Computed values

Compound; Symmetry; System; Method; Remark; Theoretical bandgap [eV]; experiment
SiO₂; I4/mmm; -; DFT (PBE); -; 6.57; SiO2 (amorphous, fused silica): band gap = 9.0 eV (298 K)
gamma-SnF₂; P4₁2₁2; under uniaxial strain of +4.5% in the [001] direction; DFT (PBEsol); -; 3.14; -
HfZrTi₂Se₈; C222; biaxial ε∥ = -1.5%, (010) plane; GFN1-xTB (tight binding); doubtful: so small a gap may close between the k-points; 0.03; -
Sr₂HfPbO₆; Fm3̄m; -; GW (G0W0 from PBE); -; 3.33; -
AgInMo₂O₈; I4̄; at 5 GPa; HSE06@PBE; -; 2.50; AgInMo2O8 (phase not stated): optical gap = 2.25 eV (powder, nanostructure, hydrothermal nanosheets, UV-vis diffuse reflectance)
TaWCrC; P-3m1; -; DFT (PBEsol); -; 0.00; -
SnSi₂CGe₂; Cm; under +3.38% shear between [001] and [010]; DFT (r2SCAN); -; 0.00; -
Na3TaS4; I-43m; -; revTPSS; -; 2.29; -
InScN₂; P4/mmm; -; DFT (PBEsol); -; 0.56; -
CdMgZn₂Te₄; Pmm2; uniaxial ε_[010] = +4.5%, ε⊥ = 0; HSE06@PBE; -; 1.58; -
GaBP₂; P4̄m2; -; PBEsol+D3(BJ); -; 0.21; -
Sn₃ZnO₄; -; isolated sheet, strained +1.5% along both in-plane axes; DFT (PBEsol); -; 2.49; -
CoCdO₃; Pnma; -; LAK; -; 0.00; -
CdZnSSe; P3m1; +1.5% biaxial strain in the (0001) plane, other dimensions held; HSE06@PBE; -; 1.62; Cd0.5Zn0.5S0.5Se0.5 (wurtzite, P63mc): band gap = 2.43 eV (film, 300 K, optical transmission)
HfZrO4; Pc; +2.25% biaxial strain in the (010) plane, other dimensions held; HSE06@PBE; -; 5.77; -
PtTe2; -; sheet; hybrid DFT (HSE06); -; 1.15; -
CsNbO₃; Amm2; -; GW (G0W0 from PBEsol); -; 5.73; -
SnGeHfZrO₆; R3m; -; HSE06@PBE; -; 4.32; -
LaTaO₄; P2/c; -; DFT (PBEsol); -; 3.86; -
TlBiTeSe; P4/mmm; -; DFT (PBE); -; 0.00; -
ZnGeCl₆; -; isolated sheet; HSE06@PBE; -; 4.05; -
Pb₃ZrSn₂O₉; P4mm; -; hybrid DFT (HSE06); -; 3.09; -
Ti₃VB₄; Pm; -; DFT (r2SCAN); -; 0.00; -
WMo3Se4Te4; P-6m2; +2% biaxial strain in the (0001) plane, other dimensions held; rev-vdW-DF2; -; 0.00; -
HfSi₇C₈; P3m1; -; hybrid DFT (HSE06); -; 1.66; -
YSc₂N₃; P3̄m1; under uniaxial strain of +1% in the [0001] direction; PBEsol0; -; 1.55; -
Na₃WN₃; Cc; +1.5% (010) biaxial strain, out-of-plane dimension fixed; DFT (PBEsol); -; 1.62; -
MgZn₄O₅; R3m; -; DFT (PBEsol); -; 0.89; Mg0.2Zn0.8O (wurtzite, P63mc): band gap = 3.58 eV (film, 300 K, UV-Vis transmittance and reflectance)
Pb4SSe3; Pmm2; -; GW (G0W0 from PBE); doubtful: the step to a band edge, which was taken from another method's bands, may not hold here; 0.51; -
WMoS₄; P6̄m2; at 0.5 GPa; LDA (VWN); -; 0.70; WMoS4 (alloy, P63/mmc) at ambient pressure: band gap = 1.4 eV (photoluminescence at ambient conditions)
TiGeO₄; Cmmm; biaxial ε∥ = +1%, (010) plane; GW (G0W0 from PBE); -; 2.78; -
Bi2Sc2Se3Te3; Cm; at 1.5 GPa; hybrid DFT (HSE06); -; 0.59; -